First-principles data

Hg2S3TeZn2 (P3m1) by r2SCAN => density 6.340 g/cm³, mean distance to the nearest neighbour 2.458 Å, lattice constant a 4.075 Å, lattice constant c 13.77 Å, mean distance from the Hg site to its 4 nearest neighbours 2.626 Å
Br2Cl4Cs2Po (I4/mmm) by rMS-RPBEl => hole mass (harmonic mean over directions) 2.992 m_e, energy of mixing from Cs2PoBr6 and Cs2PoCl6 in the Fm-3m structure 1.929 meV/atom
hexagonal Gd2O3, biaxially strained by -3.6% in the (10-10) plane by PBEsol => lattice constant c 5.624 Å, density 8.911 g/cm³, mean distance to the nearest neighbour 2.278 Å, shortest distance from O to its first shell of neighbours 2.233 Å, longest distance from O to its first shell of neighbours 2.762 Å, strain normal to the (10-10) plane 5.032 % [experimental value: unstrained Gd2O3 (body-centred cubic, Ia-3): density 7.407 g/cm³ (288 K)]
CuIn (Cmcm) by r2SCAN => density of states within about 0.2 eV of the Fermi level 0.332 states/eV per atom, mean Fermi velocity 11.01 10⁵ m/s, Drude plasma energy (mean over directions) 8.484 eV, resistivity times mean free path, ρλ (mean over directions) 8.769 10⁻¹⁶ Ω m²
LuNaPo2 (R-3m), [11-20] axis strained uniaxially by +1.6% by r2SCAN (remark: without LO-TO splitting) => highest zone-center phonon frequency 147 cm⁻¹
AsB4InPSb3 (P1) by optB86b-vdW (remark: doubtful: it includes the strain energy of another functional's geometry) => energy of mixing from InB4PSb4 and InB4PAs4 in the I-4 structure 15.67 meV/atom
CaCu2Sn (P4/mmm) by r2SCAN => density 6.237 g/cm³, mean distance to the nearest neighbour 2.938 Å, lattice constant a 4.460 Å, lattice constant c 3.827 Å, mean distance from the Cu site to its 8 nearest neighbours 2.938 Å
wurtzite ZnTe (P63mc), +1.5% uniaxial strain along [11-20] by r2SCAN (remark: doubtful: the differences between the cells may be largely numerical noise or rounding) => mean lattice thermal conductivity at 300 K 14.77 W/(m K), lattice thermal conductivity across the c axis at 300 K 14.76 W/(m K), lattice thermal conductivity along the c axis at 300 K 14.78 W/(m K), mean lattice thermal conductivity at 300 K with a single isotope of each element 15.32 W/(m K) [experimental value: unstrained ZnTe (F-43m): thermal conductivity 0.18 W/(cm K), or 18 W/(m K) (300 K, lattice part), thermal conductivity 18 W/(m K) (300 K); unstrained ZnTe (cubic, F-43m): thermal conductivity 0.18 W/(cm K), or 18 W/(m K) (300 K)]
CuVZr (Imma), constrained to the ZrVIr lattice by HSE06 (remark: doubtful: the cells may be in different spin or electronic states, so their differences needn't come from the stated change) => net magnetic moment 0.53 μB per atom
HfTaCoNi (Amm2) by PBEsol => density of states within about 0.2 eV of the Fermi level 0.509 states/eV per atom, mean Fermi velocity 3.205 10⁵ m/s, shear modulus (Hill average) 71.03 GPa, Young's modulus (Hill average) 190.8 GPa, Poisson's ratio (Hill average) 0.343, longitudinal speed of sound in a polycrystal 4.706 km/s
CsNdS2 (P6_3/mmc), biaxially strained by -1.5% in the (0001) plane by PBEsol => largest spin moment on one atom 2.905 μB, energy relative to the unstrained cell 3.669 meV/atom, mean in-plane stress, positive in tension -1.247 GPa
Mo2VSi6 (C222) by LAK (remark: doubtful: it includes the strain energy of another functional's geometry) => formation energy -0.36 eV per atom